Calculated properties

1. MnFe₄PdPt₂ in Pmmm: MACE-MPA-0 (machine-learned potential) atomic volume 13.7 Å³ per atom
2. MgZn₃STe₃ in Amm2, +1% uniaxial strain along [100]: GGA-PBEsol atomic volume 26.9 Å³ per atom
3. WRu₂Pt in Amm2, -3% biaxial strain in the (001) plane: revTPSS atomic volume 13.8 Å³ per atom
4. LaPt5 in R3m: r2SCAN meta-GGA atomic volume 18.3 Å³ per atom [expt.: LaPt5 (P6/mmm): volume = 18.42 Å³/atom (diffraction)]
5. MgZn5Se2Te4 in P3m1, -2.4% biaxial strain in the (0001) plane: GGA-PBEsol atomic volume 25.9 Å³ per atom
6. InGa2S3 in C2/m: PBEsol+D3(BJ) atomic volume 21.6 Å³ per atom
7. ordered Hf₀.₂₅Ti₀.₇₅Se₂ in C2/m, +1.5% biaxial strain in the (001) plane: GGA-PBEsol atomic volume 22.0 Å³ per atom
8. Ba2SrWO6 in C2/m, +2.25% biaxial strain in the (010) plane: HSE06 hybrid DFT atomic volume 16.2 Å³ per atom
9. mercury selenide in P6₃/mmc: DFT-LDA (remark: doubtful: it relaxed to a cell whose proportions differ from the given one's by over 8%) atomic volume 26.8 Å³ per atom [expt.: HgSe (F-43m): volume = 28.15 Å³/atom (diffraction)]
10. PuPt₅ in R3m: r2SCAN meta-GGA atomic volume 17.5 Å³ per atom
11. Sb₂TeSeS in C2/m: PBEsol+D3(BJ) atomic volume 25.8 Å³ per atom
12. CaAg₂SnS₄ in I222: HSE06 hybrid DFT atomic volume 24.4 Å³ per atom
13. MgSb₄Te₇ in P-3m1: rev-vdW-DF2 atomic volume 31.8 Å³ per atom
14. Al2Ga2SSe5 in Cm: PET-MAD-S 1.6+D3(BJ) (machine-learned potential) atomic volume 21.7 Å³ per atom
15. TiSnPtS₆ in R3: rev-vdW-DF2 atomic volume 20.7 Å³ per atom
16. Zr₃NiO in Cmcm: PET-MAD-S 1.6 (machine-learned potential) atomic volume 16.1 Å³ per atom
17. TiSn₃S₈ in P3m1: rev-vdW-DF2 atomic volume 22.2 Å³ per atom
18. NpAl₃ in Pm-3m: DFT-LDA (remark: not the ground state) atomic volume 18.2 Å³ per atom
19. ordered MnGa₀.₂₅Al₀.₇₅ in Pmmm, spins ferromagnetic: GGA-PBEsol atomic volume 12.8 Å³ per atom
20. CdClI in P2₁/m, +1.2% uniaxial strain along [001]: DFT-LDA (remark: doubtful: it relaxed to a cell whose proportions differ from the given one's by over 8%) atomic volume 27.6 Å³ per atom
21. TaNbBi₂P₂ in Pm: SevenNet-l3i5 (machine-learned potential) (remark: doubtful: it relaxed to a cell whose proportions differ from the given one's by over 8%) atomic volume 21.1 Å³ per atom
22. C4H5IN2O in P-1, -3% biaxial strain in the (010) plane: r2SCAN+D3(BJ)-ATM atomic volume 11.5 Å³ per atom [expt.: unstrained C4H5IN2O (P-1): volume = 12.42 Å³/atom (296 K, diffraction)]
23. VIr₄Ni₃ in I4/mmm: HSE06 hybrid DFT atomic volume 12.5 Å³ per atom
24. Ni₆Ge₂Si in P-62m: PET-OMat-S (machine-learned potential) atomic volume 11.7 Å³ per atom